Q: What does r²SCAN give for rhombohedral NiCd$_{2}$Mg$_{2}$Ca$_{2}$O$_{7}$ (space group R$\bar{3}$m)?
A: The mean atomic volume is 11.5 Å³/atom.

Q: What does r²SCAN give for monoclinic CoMoMg (space group Pm)?
A: The mean atomic volume is 16.4 Å³/atom.

Q: What does r²SCAN give for monoclinic NiB$_{8}$ (space group C2/m)?
A: The mean atomic volume is 7.5 Å³/atom.

Task: estimate the revTPSS result for ScGa (space group Cmcm).
Answer: mean atomic volume 19.5 Å³/atom
Experiment gives it a volume of 19.98 Å³/atom (diffraction).

Q: What does HSE06 give for tetragonal InTlCs$_{2}$S$_{4}$ (space group I$\bar{4}$)?
A: The mean atomic volume is 33.5 Å³/atom.

Task: estimate the r²SCAN result for CaMn2Co5 (space group P-3m1).
Answer: mean atomic volume 15.6 Å³/atom

Task: estimate the r2SCAN+U+rVV10 result for CsNa2YAl2V8Si14O46 (space group P1).
Answer: mean atomic volume 17.3 Å³/atom

Task: estimate the r2SCAN+U result for rhombohedral ReCr$_{2}$NiO$_{6}$ (space group R$\bar{3}$).
Answer: mean atomic volume 11.0 Å³/atom

Task: estimate the r2SCAN+rVV10 result for tetragonal TaCO$_{4}$ (space group P4$_{2}$/mnm).
Answer: mean atomic volume 13.2 Å³/atom

Task: estimate the r²SCAN result for SrInN (space group Cmcm) (no spin).
Answer: mean atomic volume 20.1 Å³/atom

Task: estimate the r2SCAN+D4 result for TaRhGe (space group Pnma).
Answer: mean atomic volume 15.1 Å³/atom

Task: estimate the r2SCAN+rVV10 result for monoclinic ZrP$_{2}$O$_{5}$F$_{4}$ (space group P2$_{1}$/m).
Answer: mean atomic volume 13.3 Å³/atom

Task: estimate the r²SCAN result for orthorhombic AlCo$_{3}$Fe$_{2}$ (space group Cmmm).
Answer: mean atomic volume 11.4 Å³/atom

Q: What does r2SCAN+U give for trigonal VAs$_{2}$O$_{6}$ (space group P$\bar{3}$1m)?
A: The mean atomic volume is 10.2 Å³/atom.

Q: What does r²SCAN give for Sc3Ag (space group Imma)?
A: The mean atomic volume is 22.3 Å³/atom.

Q: What does r²SCAN give for CaCuAs (space group P4/nmm)?
A: The mean atomic volume is 19.3 Å³/atom.

Task: estimate the r²SCAN result for tetragonal AlSbO$_{4}$ (space group P$\bar{4}$2$_{1}$m).
Answer: mean atomic volume 10.2 Å³/atom

Task: estimate the r2SCAN+rVV10 result for PtSc2S4 (space group P-1).
Answer: mean atomic volume 20.3 Å³/atom

Task: estimate the r²SCAN result for CaThNb2O8 (space group C2).
Answer: mean atomic volume 13.0 Å³/atom

Q: What does r²SCAN give for rhombohedral Ga$_{2}$La$_{2}$BaAs$_{4}$ (space group R$\bar{3}$m)?
A: The mean atomic volume is 28.3 Å³/atom.

Task: estimate the r²SCAN result for rhombohedral CoFe$_{6}$Ge (space group R$\bar{3}$m).
Answer: mean atomic volume 11.8 Å³/atom

Task: estimate the r²SCAN result for monoclinic Ba$_{2}$CuO$_{5}$B (space group P2$_{1}$/m).
Answer: mean atomic volume 15.3 Å³/atom

Q: What does GGA-PBEsol give for tetragonal Al$_{3}$CuLa (space group I4mm)?
A: The mean atomic volume is 19.2 Å³/atom.

Q: What does r²SCAN give for triclinic BaGeO$_{6}$S (space group P$\bar{1}$)?
A: The mean atomic volume is 14.7 Å³/atom.